Simulation summary

rigid-ion Morse (force field) predicts that GeSiO4 in P-3m1 has a cell volume per atom of 18.9 Å³/atom.

r2SCAN meta-GGA gives CaHgGeSb$_2$ in P-6m2 (biaxially strained by -2.4% in the (0001) plane) a cell volume per atom of 31.1 Å³/atom.

PBE+U predicts that MnTl$_2$V$_2$O$_8$ in P4bm has a cell volume per atom of 17.7 Å³/atom.

DFT (PBEsol) gives CdZn3SeTe3 in P3m1 (at 4.5 GPa) a cell volume per atom of 25.9 Å³/atom.

MACE-MPA-0 (machine-learned potential) predicts that Heusler Ni$_2$MnSn (biaxially strained by -0.75% in the (111) plane) has a cell volume per atom of 13.8 Å³/atom. In the lab, unstrained Ni2MnSn (Fm-3m) shows a volume of 13.85 Å³/atom (diffraction).

DFT (PBEsol) gives NbTi$_3$O$_8$ in C2/m (biaxially strained by -1% in the (001) plane) a cell volume per atom of 10.6 Å³/atom.

DFT (PBEsol) gives ordered CdSe$_{0.2}$Te$_{0.8}$ in R3m a cell volume per atom of 33.1 Å³/atom.

DFT (PBE) predicts that Ni$_3$In$_2$S$_2$ in R-3m has a cell volume per atom of 16.8 Å³/atom.

DFT (PBE) gives ordered Sn$_{0.125}$Ge$_{0.125}$Si$_{0.75}$ in R3m a cell volume per atom of 22.5 Å³/atom.

EAM (force field) gives Mo12Pt2AgAl in P2/m (-1% biaxial strain in the (010) plane) a cell volume per atom of 16.0 Å³/atom.

PET-OMAD-S (machine-learned potential) gives ordered Cs$_{0.5}$K$_{0.5}$Br$_{0.5}$I$_{0.5}$ in P4mm (biaxially strained by -1% in the (100) plane) a cell volume per atom of 45.6 Å³/atom.

PET-OMat-S (machine-learned potential) gives Hf$_4$Ta$_3$ in Imm2 (pressurized to 6 GPa) a cell volume per atom of 19.7 Å³/atom.